{"formula": "Na3MgNbO5", "sg": "C2", "xc": "r²SCAN", "mean atomic volume [Å^3/atom]": 11.3}
{"formula": "TcMnB", "sg": "P6_222", "xc": "r²SCAN", "mean atomic volume [Å^3/atom]": 10.7}
{"formula": "MnCo3N", "sg": "P4/mmm", "xc": "r²SCAN", "mean atomic volume [Å^3/atom]": 10.7}
{"formula": "Ba5HTe2F7", "sg": "P1", "xc": "r2SCAN+rVV10", "mean atomic volume [Å^3/atom]": 22.9}
{"formula": "Li2SiO3", "sg": "Cmc21", "xc": "r²SCAN", "mean atomic volume [Å^3/atom]": 9.8, "lab value": "volume 9.83 Å³/atom (298 K, diffraction)"}
{"formula": "K2CaSiO4", "sg": "I-4", "xc": "r²SCAN", "mean atomic volume [Å^3/atom]": 16.5}
{"formula": "La2Ce2Al3O10", "sg": "I4/mmm", "xc": "GGA-PBE", "mean atomic volume [Å^3/atom]": 11.7}
{"formula": "BaLaNbVO6", "sg": "Pc", "xc": "r²SCAN", "mean atomic volume [Å^3/atom]": 13.1}
{"formula": "NaBeP", "sg": "P-6m2", "xc": "r2SCAN+rVV10", "mean atomic volume [Å^3/atom]": 17.2}
{"formula": "Ta5NiSi2", "sg": "I4/mcm", "xc": "r²SCAN", "mean atomic volume [Å^3/atom]": 15.7}
{"formula": "Zr6O", "sg": "R-3", "xc": "r²SCAN", "mean atomic volume [Å^3/atom]": 20.4}
{"formula": "CrSiP2N6", "sg": "C2/c", "xc": "r²SCAN", "mean atomic volume [Å^3/atom]": 9.5}
{"formula": "CaMn2F6", "sg": "C2/c", "xc": "r²SCAN", "mean atomic volume [Å^3/atom]": 12.1}
{"formula": "MnCoB", "sg": "Pmma", "xc": "r²SCAN", "mean atomic volume [Å^3/atom]": 9.6}
{"formula": "La2Ni8P", "sg": "Amm2", "xc": "r²SCAN", "mean atomic volume [Å^3/atom]": 14.4}
{"formula": "AgZr3Te6", "sg": "R-3", "xc": "r2SCAN+rVV10", "mean atomic volume [Å^3/atom]": 28.9}
{"formula": "K2MoCl6", "sg": "C2/m", "xc": "r2SCAN+U+rVV10", "mean atomic volume [Å^3/atom]": 26.0, "lab value": "K2MoCl6 (Fm-3m): volume 26.55 Å³/atom (diffraction)"}
{"formula": "Rb2NaInP2", "sg": "Ibam", "xc": "r²SCAN", "mean atomic volume [Å^3/atom]": 29.3}
{"formula": "KBa2InS4", "sg": "Ama2", "xc": "r²SCAN", "mean atomic volume [Å^3/atom]": 27.8}
{"formula": "Cs2PSe5", "sg": "P-1", "xc": "r2SCAN+rVV10", "mean atomic volume [Å^3/atom]": 34.6}
{"formula": "Fe5RhSi2", "sg": "P-4m2", "xc": "r²SCAN", "mean atomic volume [Å^3/atom]": 11.6}
{"formula": "Li11Sn3", "sg": "Immm", "xc": "GGA-PBE", "mean atomic volume [Å^3/atom]": 17.7}
{"formula": "Cs2RuO2Cl4", "sg": "I4/mmm", "xc": "GGA-PBE", "mean atomic volume [Å^3/atom]": 31.5}
{"formula": "GdTiNbO6", "sg": "P2_1/c", "xc": "r2SCAN+U", "mean atomic volume [Å^3/atom]": 12.0}